Computed values

At the r²SCAN+rVV10 level, lead selenite (space group R3m) shows a net magnetization of 0.00 μB/atom. At the r²SCAN+rVV10 level, ZnGa2SiAs4 (space group P-42m) shows a ρ of 5.06 g/cm^3 and a cohesive energy of 3.43 eV atom⁻¹. At the a learned potential, harmonic, on a structure that the potential relaxed and DFT didn't level, NbSeBr (space group R3m) shows a wavenumber of the lowest-lying q = 0 optical phonon computed with an ML potential (negative for an unstable mode) of 153 cm^-1, an ω_max(Γ) (MLIP, no LO-TO splitting) of 335 cm^-1, a lowest phonon frequency at cell-doubling wavevectors from a machine-learning potential (negative if imaginary) of 23 cm^-1, a largest imaginary phonon frequency from a machine-learning potential (given as negative, 0 if none) of 0 cm^-1, an upper limit of the phonon spectrum predicted by an ML potential of 337 cm^-1 and a ⟨ω_ph⟩ (ML potential) of 189 cm^-1. According to phonons alone in r²SCAN, at 300 K, Ra2IrH4 (space group I4/mmm) has an electron λ_mfp (300 K, r2SCAN) of 20.9 nm. In experiments on CuCrSe2 (R3m), the volume is 18.89 Å³/atom (diffraction). According to hybrid DFT (HSE06), CuCrSe2 (space group R3m) has an atomic volume of 19.3 Å3/atom. According to r²SCAN+rVV10, Li2VO2N (space group Imm2) has an atomic volume of 10.6 Å3/atom. At the DFT-PBEsol level, SrAlSi3 (space group I4mm) shows a ρ of 3.32 g/cm^3 and an electronic density of states at the Fermi level N(E_F) of 0.30 per eV per atom. Measurements on ScVO4 (I41/amd) find a density of 3600 kg/m³, or 3.6 g/cm³. At the DFT (r2SCAN) level, scheelite-type ScVO4 (space group I41/a) shows a ρ of 4.25 g/cm^3, a formation energy with respect to competing phases of 24 meV atom⁻¹ and a cohesive energy of 6.46 eV atom⁻¹. According to DFT (r2SCAN), Cs13S2 (space group R-3) has a ρ of 2.20 g/cm^3 and a cohesive energy of 1.43 eV atom⁻¹. At the r²SCAN+rVV10, for the best-conducting or the mean polarisation level, Nb4C2SCl2 (space group R3m) (wavelength: 1240, thickness: 10) shows a lowest plasmon energy for the most conductive or the average polarisation of 2.77 eV. According to DFT-PBEsol, LiBaPb3 (space group I4mm) has an electron-phonon resistivity at 300 K along the direction of highest conductivity of 22.53 μΩ cm, a ratio of the largest to the smallest principal resistivity of 8.26, a phonon-limited electrical resistivity at 77 K from the Ziman formula of 7.48 μΩ cm, a temperature coefficient of resistivity (TCR) due to electron-phonon scattering at 300 K of 0.34 % per K, a Drude scattering time τ at 300 K of 7.3 fs and an unscreened plasma energy ħω_p calculated with the PBEsol functional of 4.59 eV. According to r²SCAN+rVV10, MgCl2·2H2O (space group C2/m) has a net magnetization of 0.00 μB/atom. At the hybrid DFT (HSE06) level, elpasolite K2NaAlH6 shows a theoretical smallest direct band-gap energy E_g,dir of 3.96 eV. According to r²SCAN+rVV10, KTlTe2 (space group R-3m) has an atomic volume of 35.0 Å3/atom. According to a calculation of effective masses (r²SCAN on HSE06+D3's structure, without spin-orbit coupling), antimony selenoiodide (space group Pnma) has a smallest principal effective mass of holes of 0.75 m0, a m_h* along the heaviest direction of 1.22 m0, a vertical energy spacing from the valence band edge to the next band below of 0.08 eV, a minimum energy separation to the next conduction band for states near the CBM of 0.00 eV, a minimum splitting between the top two valence bands near the VBM of 0.00 eV and a mean m* of the heavier charge carrier (r²SCAN) of 0.94 m0. According to DFT (r2SCAN), fluorite-type AuGa2 has a ρ of 9.85 g/cm^3, a formation energy with respect to competing phases of -79 meV atom⁻¹, a cohesive energy of 3.26 eV atom⁻¹ and an electronic density of states at the Fermi level N(E_F) of 0.28 per eV per atom. When PbCl2 (Pnma) is measured, the volume is 25.91 Å³/atom (diffraction). At the r²SCAN+rVV10 level, lead chloride (space group P4/nmm) (ISPIN = 1) shows an atomic volume of 25.8 Å3/atom. At the r²SCAN, averaged at 300 K level, germanium dichloride (space group P21/c) shows a mean hole effective mass m_h* of 1.38 m0. At the r²SCAN+rVV10 level, Zn2SeCl2 (space group I-4m2) shows an average electron effective mass of 0.29 m0. According to DFT (r2SCAN), BaZn3S4 (space group I-4m2) has an enthalpy of formation of -1.29 eV atom⁻¹. According to DFT (r2SCAN), strontium thiogallate (space group Cccm) has a net magnetization of 0.00 μB/atom. According to hybrid DFT (HSE06), BaLaCuS3 (space group P21/m) has a theoretical energy gap of 1.76 eV. According to DFT (r2SCAN), SmHg2 (space group P6/mmm) (remark: 4f moments left out; the magnetic order is undecided) has a net magnetization of 0.07 μB/atom. At the r²SCAN+rVV10 level, Lu7Ni2Te2 (space group Imm2) shows an enthalpy of formation of -0.71 eV atom⁻¹. At the r²SCAN+rVV10 level, Nb5As2I8 (space group C2/m) (remark: the magnetic order is undecided) shows a net magnetization of 0.07 μB/atom. According to DFT (r2SCAN), Ag3PbSeI3 (space group R3m) has an atomic volume of 33.0 Å3/atom. According to r²SCAN+rVV10, SiOS (space group Cmc21) (remark: without LO-TO splitting) has a highest phonon wavenumber at q = 0 (without LO–TO splitting) of 1112 cm^-1. At the r²SCAN+rVV10 level, KTlO2 (space group R-3m) shows a net magnetization of 0.00 μB/atom. At the r²SCAN+rVV10 level, CaLu2Te4 (space group P2/m) shows a m_h* along the heaviest direction of 1.06 m0, a vertical energy spacing from the valence band edge to the next band below of 0.02 eV, a minimum energy separation to the next conduction band for states near the CBM of 1.42 eV and a minimum splitting between the top two valence bands near the VBM of 0.01 eV. At the r²SCAN+rVV10 level, LiBi(IO3)4 (space group Cc) shows a ρ of 5.71 g/cm^3, a formation energy with respect to competing phases of 11 meV atom⁻¹ and a cohesive energy of 3.16 eV atom⁻¹. At the hybrid DFT (HSE06) level, K3H5P4O14 (space group C2/c) shows a theoretical energy gap of 7.35 eV. At the r²SCAN+rVV10 level, BaZnTh2N4 (space group R-3m) shows an enthalpy of formation of -1.04 eV atom⁻¹.